Computed values

Calculations on wolframite-type indium orthovanadate in P2/c (ε_biax = +1.6% in the (001) plane) with r2SCAN meta-GGA yield a hole effective mass m_h* harmonically averaged over directions of 1.314 m_e, a strain-induced change in total energy of 4.472 meV atom⁻¹ and a mean in-plane stress (negative in compression) of 4.265 GPa.
Calculations on Li3NbS2Se2 in Cmm2 with SCAN yield a m_e* of 1.76 m_e.
With r2SCAN meta-GGA, we obtain for Ba2In7Sn in P-4m2 (at a pressure of 0.5 GPa) a calculated VBM–CBM gap of 0.00 eV.
Calculations on Na2MgSnSSe3 in Cm with MS0 yield a heat of formation of -0.99 eV per atom.
Calculations on C10H12N2Se4 in P-1 with rVV10 yield a V/N of 11.9 A^3/atom.
As measured, unstrained MgTiO3 (R-3) has a band gap of 3.7 eV (298 K). With r2SCAN+rVV10, we obtain for lithium niobate-type magnesium titanium trioxide (uniaxially strained by +1.5% along [1-100]) a calculated VBM–CBM gap of 3.94 eV.
Calculations on CsHg2P in I4_1/amd with DFT (PBEsol) yield a heat of formation of 0.09 eV per atom.
With HSE06 hybrid DFT, we obtain for Ag2CuAu9 in C2/m (+1.5% biaxial strain parallel to (100), zero out-of-plane strain) a DOS within ~0.4 eV of E_F of 0.226 states/eV per atom, a strain-induced change in total energy of 6.729 meV atom⁻¹ and a mean in-plane stress (negative in compression) of 3.975 GPa.
Calculations on CdHgSSe in P3m1 (-2.4% biaxial strain in the (0001) plane) with r2SCAN meta-GGA yield a strain-induced change in total energy of 8.932 meV atom⁻¹ and a mean in-plane stress (negative in compression) of -2.091 GPa.
With SevenNet-l3i5 (machine-learned potential), we obtain for CuVO3 in Im-3 (-3% biaxial strain parallel to (001), zero out-of-plane strain) a strain-induced change in total energy of 26.41 meV atom⁻¹ and a mean in-plane stress (negative in compression) of -15.85 GPa.
Calculations on Ta8Ni3Pt in P422 with r2SCAN meta-GGA yield an a-axis length of 6.250 Å, a lattice constant c of 4.913 Å, a mass density of 15.74 g cm⁻³ and a mean NN distance of 2.557 Å.
As measured, Co (cubic close-packed (fcc), nanocrystalline, Fm-3m) has an ordered moment of 1.8 μB (film, 21.6 nm, for Co, 300 K, SQUID magnetometry). With HISS, we obtain for fcc cobalt metal (uniaxial [001] strain of -3%, laterally clamped) a DOS within ~0.2 eV of E_F of 0.410 states/eV per atom, a degree of spin polarisation around E_F of -56.88 % and a max. atomic spin moment m_s of 1.934 μB.
Calculations on AuInS2 in P4_2/m (ε_biax = +0.5% in the (001) plane) with r2SCAN meta-GGA (remark: doubtful: it relaxed to a cell whose proportions differ from the given one's by over 8%) yield a m_e* of 0.96 m_e.
Calculations on Pb2CoWO6 (lead cobalt tungstate) in C2/m with DFT (PBEsol) yield a V/N of 12.4 A^3/atom.
With SOGGA, we obtain for TaNb2Mo4 in R3m a DOS within ~0.2 eV of E_F of 0.996 states/eV per atom.
With MACE-MPA-0 (machine-learned potential), we obtain for MgTaRuCu in F-43m a V/N of 15.2 A^3/atom.